DFT results

Ti₂CSi (space group Pmmn) was studied in GGA-PBE, where its V/N equals 13.3 Å3/atom.
Sr₂CeSnO₆ (strontium cerium tin oxide) (space group P4/mmm) was studied in GGA-PBEsol, where its V/N equals 15.1 Å3/atom.
Within GGA-PBEsol, monoclinic LiBO₂ is found to have a V/N of 9.3 Å3/atom. Experimentally, it has a volume of 9.26 Å³/atom (diffraction).
Within rev-vdW-DF2, SnZrS₂Se₂ (space group Pm) is found to have a V/N of 25.2 Å3/atom.
Within r²SCAN, Hf3ZrNb2N6 (space group P3m1) (+1.2% biaxial strain in the (0001) plane) is found to have a V/N of 11.5 Å3/atom.
Within PET-OMat-S (machine-learned potential), TaNbMoP₃ (tantalum niobium molybdenum phosphide) (space group P3m1) is found to have a V/N of 15.5 Å3/atom.
Cd2TeSe (space group P-4m2) was studied in PBEsol+D3(BJ), where its V/N equals 30.3 Å3/atom.
Within GGA-PBE, ordered In₀.₇₅Ga₀.₂₅P₀.₅As₀.₅ (space group Cm) (under biaxial strain of -0.8% in the (010) plane) is found to have a V/N of 26.2 Å3/atom.
Within SevenNet-0 (machine-learned potential), ordered Hf₀.₅Zr₀.₅N (space group Pmmn) is found to have a V/N of 12.0 Å3/atom.
WO₃ (tungsten oxide) (space group Pm3̄m) was studied in GGA-PBEsol, where its V/N equals 13.8 Å3/atom. Measurements on WO3 (P21/c) find a volume of 13.24 Å³/atom (diffraction).
Within SevenNet-l3i5 (machine-learned potential), intermetallic CuCoAl₂ (space group P4/mmm) (remark: doubtful: it relaxed to a cell whose proportions differ from the given one's by over 8%) is found to have a V/N of 12.8 Å3/atom.
Within GGA-PBE, intermetallic Ir₅CoAl₆ (space group Cmmm) (+2% strain applied along the [100] axis) is found to have a V/N of 13.6 Å3/atom.